Computed values

With r2SCAN, we obtain for double perovskite La$_2$MgGeO$_6$ a volume per atom of 11.7 A^3/atom.

With r2SCAN, we obtain for Nb$_2$Ru$_5$Si$_3$ (niobium ruthenium silicide) [R$\bar{3}$m] a volume per atom of 13.8 A^3/atom.

Calculations on YAuTe2 [P3m1] with r2SCAN+rVV10 yield a volume per atom of 30.4 A^3/atom.

Calculations on SrCaMgP$_2$ (strontium calcium magnesium phosphide) [Cmc2$_1$] with r2SCAN+rVV10 yield a volume per atom of 24.6 A^3/atom.

With r2SCAN+U+rVV10, we obtain for NiFe$_2$O$_4$ (nickel iron oxide) [P4$_1$22] a volume per atom of 10.3 A^3/atom.

With r2SCAN, we obtain for In$_3$Se$_4$ (indium selenide) [C2/m] a volume per atom of 27.7 A^3/atom.

When ScMn6Ge6 (P6/mmm) is measured, the volume is 14.33 Å³/atom (diffraction). Calculations on ScMn$_6$Ge$_6$ (scandium manganese germanide) [P6/mmm] with r2SCAN yield a volume per atom of 14.2 A^3/atom.

Calculations on NZP-type RbZr$_2$(AsO$_4$)$_3$ with r2SCAN yield a volume per atom of 16.5 A^3/atom.